Computed values

With PBEsol, we obtain for CdHg2Te3 in C2, monoclinic (ε = +1.5% along [100], all other strain components zero) a computed band gap Eg of 0.43 eV.
With PBEsol, we obtain for Ge3ZrSn2O9 in Cmmm, orthorhombic (remark: doubtful) a harmonic mean of the directional hole effective masses of 0.630 m_0.
With MACE-MPA-0 (machine-learned potential), we obtain for Ba2TiPbO6 in P4/mmm, tetragonal a G_Hill of 73.31 GPa, a Hill Young's modulus EH of 185.6 GPa, a C11 of 235.4 GPa, a C12 of 81.03 GPa, a C13 of 83.54 GPa and a C33 of 221.7 GPa.
Calculations on Sr2ZrSnO6 in I4/m, tetragonal (-1.6% [001] uniaxial strain) with PBEsol yield a cell length a of 5.747 Å, a unit-cell edge length c of 8.126 Å, a crystal density of 5.954 g/cm3, a mean nearest-neighbor separation of 2.156 Å, a d_min(Sn–first shell) of 2.022 Å and a distance from Sn to its farthest first-shell neighbor of 2.069 Å.
Calculations on fluorite-type magnesium difluoride with PBE0@PBE (remark: doubtful: the differences between the cells may be largely numerical noise or rounding) yield a computed band gap Eg of 9.19 eV. In the lab, MgF2 (P42/mnm) shows a band gap of 12.2 eV.
Calculations on MnFe2Co in Pmmm, orthorhombic (-2.25% [100] uniaxial strain) with WC yield a net spin moment of 2.00 μB per atom.
Calculations on Al8P7As in Pmm2 with PBE (remark: doubtful) yield a harmonic mean of the directional hole effective masses of 0.334 m_0.
Calculations on Pb4Sb2S5Te2 in R-3m, rhombohedral (-2.4% [1-100] uniaxial strain) with r²SCAN+rVV10 yield a cell volume per atom of 27.5 Å³ per atom.
With PBE, we obtain for Cu4In3Sn in Pmm2, orthorhombic (-1% [100] uniaxial strain) a cell length a of 3.521 Å, a b of 4.169 Å, a unit-cell edge length c of 9.980 Å, a crystal density of 8.131 g/cm3, a mean nearest-neighbor separation of 2.663 Å and a d_min(Sn–first shell) of 2.768 Å.
Calculations on In4GaP3Sb2 in R3m, rhombohedral (biaxial ε∥ = +0.75%, (0001) plane) with PET-MAD-S 1.6 (machine-learned potential) yield a cell volume per atom of 28.4 Å³ per atom.
With GFN1-xTB (tight binding), we obtain for CuPt-ordered InAlP2 a cell volume per atom of 23.8 Å³ per atom.
Calculations on InGaN2 in Pmn21 (+2% uniaxial strain along [010], other dimensions held) with HSE06@PBE yield a computed minimum vertical band gap of 1.128 eV. Experimentally, In0.5Ga0.5N (alloy, wurtzite, P63mc) has a band gap of 1.75 eV (film, 295 K, optical absorption).
With PBEsol, we obtain for a nanosheet of VFeCl6 a work function φ of 6.17 eV.
With PBEsol, we obtain for BaSr2Sb2 in Cmc21 a ΔHf of -1.00 eV atom⁻¹.
With r²SCAN+D3(BJ), we obtain for GaBSb2 in R3m, rhombohedral (using the InBSb2 cell parameters) an electronic DOS in a window of about ±0.2 eV centered on the Fermi energy of 0.048 states/eV per atom.
With PBE, we obtain for a sheet of TaWS2Se2 an electronic DOS in a window of about ±0.2 eV centered on the Fermi energy of 0.558 states/eV per atom.
Calculations on PtFe5 in P-3m1, trigonal with r2SCAN (remark: doubtful: it includes the strain energy of another functional's geometry) yield a ΔHf of 0.02 eV atom⁻¹.
With PBE+D3(BJ), we obtain for WSnS3Se in P3m1, trigonal (remark: doubtful: the cell is unstable against strain in DFT) a C11 of 180.7 GPa, a C12 of 51.83 GPa, a C13 of 9.48 GPa, a C33 of 52.25 GPa and a C44 of -11.06 GPa.
With PBE, we obtain for ZnCoNiO4 in Imma, orthorhombic a crystal density of 5.912 g/cm3, a mean nearest-neighbor separation of 1.924 Å, a cell length a of 5.732 Å, a b of 5.767 Å, a unit-cell edge length c of 8.396 Å and a ⟨dNN⟩ (Co site, 6-fold coordination) of 1.916 Å.
With PBE0@PBE, we obtain for hafnium zirconate (HfZrO4) in P21/c, monoclinic a computed band gap Eg of 6.46 eV.
Calculations on Fe3Ni in Fm-3m (at 3 GPa) with PBEsol yield a Fermi velocity averaged over the Fermi surface of 1.992 10⁵ m/s, a spin polarization ratio near the Fermi energy of -61.64 % and a max. atomic spin moment ms of 2.612 μB.
Calculations on Sn2SiGe3 in Cm, monoclinic (+1% [010] uniaxial strain) with r2SCAN yield an electronic DOS in a window of about ±0.4 eV centered on the Fermi energy of 0.078 states/eV per atom, an E_strained − E_unstrained of 0.766 meV/atom and a uniaxial stress (tension positive) of 1.041 GPa.
Calculations on GaAlNSb in R3m, rhombohedral with LDA yield a cell volume per atom of 18.2 Å³ per atom.
Calculations on Ag2Cu3InSn2 in Pm (+2% biaxial strain in the (100) plane) with PBE yield an electronic DOS in a window of about ±0.2 eV centered on the Fermi energy of 0.347 states/eV per atom, an E_strained − E_unstrained of 3.652 meV/atom and a mean biaxial stress (tension positive) of 1.645 GPa.